Fe2Co3Al (space group P-3m1), pH: 7 | a Pourbaix diagram (r2SCAN, with tabulated energies of ions and oxides) | ΔG_pbx (pH 7, 1.23 V): 3.71 eV/atom | fraction of atoms, not counting oxygen and hydrogen, that pass into solution or the gas phase at pH 7 and a potential of 1.23 V: 0.00 % | volume ratio of oxygen-containing solid products to the parent phase at pH 7 and 1.23 V: 2.7
L10 CrPt, pH: 7 | a Pourbaix diagram (r2SCAN, with tabulated energies of ions and oxides) | ΔG_pbx (pH 7, 1.23 V): 3.14 eV/atom | fraction of atoms, not counting oxygen and hydrogen, that pass into solution or the gas phase at pH 7 and a potential of 1.23 V: 50 % | volume ratio of oxygen-containing solid products to the parent phase at pH 7 and 1.23 V: 1.1